r2SCAN+rVV10 gives Br12 Mn1 Tb7 (R-3) (remark: 4f moments left out) a total magnetic moment per atom of 0.00 μB/atom.
r2SCANh gives Ge1 Pt31 S32 (Amm2) a volume of 18.6 A^3/atom.
r2SCAN+rVV10 predicts that Ag3Br4 (R-3m) (remark: the magnetic order is undecided) has a total magnetic moment per atom of 0.11 μB/atom.
r2SCAN gives Nd1 P2 Ru2 (I4/mmm) a mass density of 8.06 g/cm³, an E_hull (compound itself excluded from the hull) of -51 meV/atom and a D(E_F) of 0.38 per eV per atom.
r2SCAN gives Ag1 Nb6 Te1 (Cmcm) a shear modulus μ of 25 GPa and a Young's modulus (Y) of 71 GPa.
HSE06 predicts that As1 B1 O3 (R3c) has a computed direct band gap of 5.62 eV, a mass density of 2.89 g/cm³ and an E_hull (compound itself excluded from the hull) of 60 meV/atom.
r2SCAN gives KBaTi4Si8O24 (C2/m) a formation energy of -3.02 eV/atom.
r2SCAN gives Al2 O5 Pb2 (Pbam) a computed VBM–CBM gap of 1.94 eV.
r2SCAN gives La3 Mn1 Si5 (P-62m) a maximum magnetic moment on an individual atom of 3.22 μB, a J_s of 0.15 T, an absolute value of the spin polarization at E_F of 2 % and an energy gain of the FM state over the most stable alternative spin configuration of 31 meV per magnetic atom.
RPBE predicts that a (21-31) slab of Al3 Ni4 Si1 (R3) (remark: on the NiAl side of (21−31), O next to Al, H to Ni) has a dissociative adsorption barrier of gas-phase H2O (RPBE) of 0.19 eV, a dissociation barrier of adsorbed H2O (RPBE) of 0.52 eV, a H2O dissociation TS energy (RPBE) of 0.19 eV and an E_ads(dissociated H2O, adjacent fragments, RPBE) of -1.20 eV.
HSE06 gives C1 Ca1 O3 (R3m) a computed VBM–CBM gap of 6.15 eV.
PBEsol predicts that Ba6AgS5 (P-3m1) has a mass density of 4.64 g/cm³, an E_hull (compound itself excluded from the hull) of 55 meV/atom and a D(E_F) of 0.45 per eV per atom.
PBEsol gives CsZr6Te2 (I4/mmm) a total magnetic moment per atom of 0.00 μB/atom.
PBEsol gives ScTi5N3 (C2/m) a K_0 of 179 GPa.
r2SCAN gives a (101) slab of Cs2 P2 S6 (Immm) a specific surface energy of 0.09 J/m^2.
r2SCAN predicts that a (100) slab of B12 Cu1 Li1 Si2 (C2/m) (remark: may be polar) has a specific surface energy of 1.93 J/m^2.
r2SCANh predicts that Al8 As16 Ga7 Sb1 (R3m) has a computed VBM–CBM gap of 0.19 eV.
r2SCAN gives As7 Si17 Ti12 (Amm2) a formation energy of -0.60 eV/atom.
r2SCAN predicts that a (021) slab of Co2 Cu1 Hf1 In1 Sn2 Ta2 (Imm2) (treated as non-magnetic) (remark: may be polar) has a specific surface energy of 2.19 J/m^2.
r2SCAN+rVV10 predicts that Ga4As3P (P-43m) has a computed direct band gap of 1.34 eV. When Ga4As3P (alloy, F-43m) is measured, the band gap is 1.72 eV (film, photoluminescence).
r2SCAN+rVV10 predicts that Cs1 In5 Ni3 (P6/mmm) has a Wulff-averaged surface energy of 0.64 J/m^2, a largest {hkl} Wulff area fraction of 49 %, a flatness of the Wulff construction of 2.42, an elongation of the crystal's equilibrium form of 1, a sphericity (Wulff construction) of 0.81 and an energy of formation for a particle 5 nanometres in size of -0.050 eV/atom.
HSE06 predicts that As1 O4 Ta1 (P21/c) has a computed VBM–CBM gap of 4.63 eV.
r2SCAN predicts that Cr2VBO6 (Pnma) has a volume of 9.3 A^3/atom.
r2SCAN predicts that BeZnPo2 (I-42d) has a volume of 28.3 A^3/atom.
PBEsol predicts that Nd5NSe4 (C2/m) (remark: 4f moments left out) has a total magnetic moment per atom of 0.00 μB/atom.
r2SCAN+rVV10 gives a (010) slab of Cs3 P2 Ru4 Si2 Y1 (Cmcm) (another termination) a specific surface energy of 0.13 J/m^2.
r2SCAN predicts that a (11-2) slab of O6 Pa1 Sr2 Y1 (P21/c) has a specific surface energy of 1.16 J/m^2.
r2SCAN gives Li2 Ni3 O8 Zn1 (P213) a formation energy of -1.38 eV/atom.
r2SCAN+rVV10 predicts that Mg1 Te3 Zn2 (I-4m2) has a computed direct band gap of 2.06 eV.
r2SCAN predicts that a (311) slab of O1 Re2 Ti4 (Fd-3m) has a specific surface energy of 2.48 J/m^2.
r2SCAN gives Al2 Sb1 Ti4 (P4/nmm) a maximum magnetic moment on an individual atom of 0.52 μB, a J_s of 0.00 T, an absolute value of the spin polarization at E_F of 0.00 % and an energy gain of the FM state over the most stable alternative spin configuration of -7.4 meV per magnetic atom.
r2SCAN predicts that a (011) slab of Al1 Cu1 Ni2 Pt9 Zn3 (Pmmm) has a r2SCAN energy change on adsorption of H2O without dissociation of -0.62 eV.